Calculated properties

ordered Ga0.25In0.75P0.5Sb0.5 (space group Amm2, #38) by HISS => calculated minimum direct energy gap 0.638 eV, hole effective mass (harmonic mean over directions) 0.131 mₑ
β-cristobalite SiO2 (space group I-42d, #122) by DD-r²SCANH => calculated minimum direct energy gap 10.57 eV; vs observed: SiO2 (P42/mnm): optical gap = 8.75 eV (single crystal, 290 K, optical absorption threshold)
As4GeS8 (space group F-43m), at 1.5 GPa by vdW-DF3-opt2 => calculated minimum direct energy gap 1.349 eV
CuC2N3 (space group Pnma, #62) by PBEsol => calculated minimum direct energy gap 2.634 eV
MgB4 (space group Pnma), +2.4% biaxial strain in the (100) plane by M06-HF => calculated minimum direct energy gap 4.551 eV
Sr2BiTaO6 (space group Fm-3m) by HSE06 => calculated minimum direct energy gap 3.325 eV
VNbLi2S4 (space group P-6m2, #187) by TM (remark: doubtful: the cell isn't fully relaxed) => calculated minimum direct energy gap 0.606 eV
Mg4SnSiO8 (space group P3m1), +2% uniaxial strain along [1-100], other dimensions held by HSE06 => calculated minimum direct energy gap 4.706 eV